First-principles data

Task: estimate the r²SCAN result for Na2NiO2 [Immm] (+3% uniaxial strain along [100]).
Answer: calculated smallest direct gap 1.602 eV

Q: What does rev-vdW-DF2 give for InI3 [P21/c] (+3% biaxial strain in the (001) plane)?
A: The calculated smallest direct gap is 1.873 eV.

Q: What does GGA-PBEsol give for GeO₂ [C2, no. 5]?
A: The calculated smallest direct gap is 3.615 eV.
When GeO2 (rutile, P42/mnm) is measured, the band gap is 4.68 eV (10 K, optical absorption).

Task: estimate the HSE06@PBE result for ordered AsSbSe₀.₅Te₂.₅ [Pm, no. 6] ((001) plane strained biaxially by +1%, remaining dimensions unchanged) (remark: doubtful: the k-points may have missed a band edge, or a crossing of bands).
Answer: calculated smallest direct gap 0.381 eV

Q: What does PBE+U give for CuGaS2 [P63/mmc]?
A: The calculated smallest direct gap is 1.024 eV.
When CuGaS2 (I-42d) is measured, the band gap is 2.43 eV.

Q: What does GGA-PBEsol give for Mg₂HfGeO₆ [R3, no. 146] (pressurized to 4 GPa)?
A: The calculated smallest direct gap is 4.789 eV.

Task: estimate the GGA-PBEsol result for NaAgClBr [R3m, no. 160] (biaxially strained by +0.75% in the (0001) plane).
Answer: calculated smallest direct gap 2.191 eV

Task: estimate the HSE result for Ca4Bi2O [I4/mmm].
Answer: calculated smallest direct gap 1.812 eV